DFT results

Formula	Symmetry	Theory	Remark	Result	lab value
GdIr₄Sn intermetallic	F-43m	DFT-r2SCAN	-	computed bandgap energy 0.0 eV	-
SrMgGeF6	Pmn21	r²SCAN+rVV10	-	V/N 14 A^3/atom	-
V5S8	C2/m	DFT-r2SCAN	-	current spin polarization along the optimal direction 0.0 %; largest altermagnetic band splitting 0.00 eV; average AM spin splitting 0.000 eV	-
rubidium chromium fluoride (RbCrF₄)	P4/mbm	r²SCAN+U+rVV10	-	E_f -3.1 eV per atom	-
MgTi₂Sn intermetallic	Fm-3m	DFT-r2SCAN	-	E_f 0.0 eV per atom	-
thorium tantalum nitride (ThTaN₃)	Pm-3m	DFT-r2SCAN	-	computed bandgap energy 0.4 eV	-
RbAg intermetallic	Fm-3m	r²SCAN+rVV10	-	ρ_calc 3.57 g/cm3; cohesive energy Ec 1.71 eV per atom	-
HgPt2I6	C2/c	r²SCAN+rVV10	-	E_f -0.2 eV per atom	-
EuIr4Si3	P4/mmm	DFT-PBE	-	E_f -0.8 eV per atom	-
LaNiIn intermetallic	P-62m	the RPA on formation and cohesion (on PBEsol's orbitals)	from fcc In	energy of formation from the elements within the RPA -0.46 eV per atom	-
gadolinium gallium fluoride (GdGaF₆)	R-3	r²SCAN+rVV10	-	net magnetic moment μ 0.9 μB per atom	-
PbCdCl4	I41/amd	r²SCAN+rVV10	-	E_f -1.3 eV per atom	-
BiClCs₂F₄	P4/mmm	DFT-r2SCAN	-	ρ_calc 5.37 g/cm3; energy above the convex hull of competing phases 28 meV per atom; cohesive energy Ec 3.67 eV per atom	-
LiSr2Nb3O10	I-4m2	DFT-r2SCAN	-	net magnetic moment μ 0.0 μB per atom	-
BaFe₂O₄ (barium monoferrite)	P6₃22	DFT-HSE06	-	site magnetic moment (max.) 3.67 μ_B; magnetisation μ0M 0.00 T; ferromagnetic stabilization energy relative to the lowest competing magnetic order -344 meV per magnetic atom	BaFe2O4 (gamma, stuffed tridymite, orthorhombic Cmc2_1, Cmc21): ordered moment 3.74 μB (for Fe, 300 K, neutron powder diffraction)
C₂Ca₃N₄O	P-3m1	PBEsol, on the structure from r²SCAN	-	optical dielectric constant ε∞ (PBEsol) 3.55	-
orthorhombic FeO₃Pr	-	DFT-HSE06	-	ρ_calc 6.78 g/cm3; energy above the convex hull of competing phases -18 meV per atom	density 6.789 g/cm³ (perovskite, from unit-cell volume)
Sn2P2S6	C2/m	DFT-HSE06	-	computed smallest direct band-gap energy Eg,dir 3.07 eV	-
TiOsSi	P-62m	DFT-PBE	-	E_f -0.7 eV per atom	-
cesium tungsten selenide (Cs₂WSe₄)	I4₁/a	DFT-r2SCAN	-	net magnetic moment μ 0.0 μB per atom	-
lithium nickel tin oxide (Li₃Ni₄SnO₈)	C2/m	DFT-r2SCAN	-	net magnetic moment μ 0.2 μB per atom	-
BaSrHgSn intermetallic	F-43m	DFT-r2SCAN	-	ρ_calc 6.42 g/cm3; energy above the convex hull of competing phases 6 meV per atom; cohesive energy Ec 2.63 eV per atom	-
holmium nickel antimonide (HoNiSb₂)	P4/nmm	DFT-r2SCAN	the crystal is unstable	energy release (−ΔE) on reactive uptake of O₂ 10.28 eV per molecule	-
FeNi₆Ga intermetallic	P4/mmm	DFT-r2SCAN	-	site magnetic moment (max.) 3.19 μ_B; magnetisation μ0M 0.85 T; absolute spin polarisation at the Fermi level 50 %; ferromagnetic stabilization energy relative to the lowest competing magnetic order 37 meV per magnetic atom	-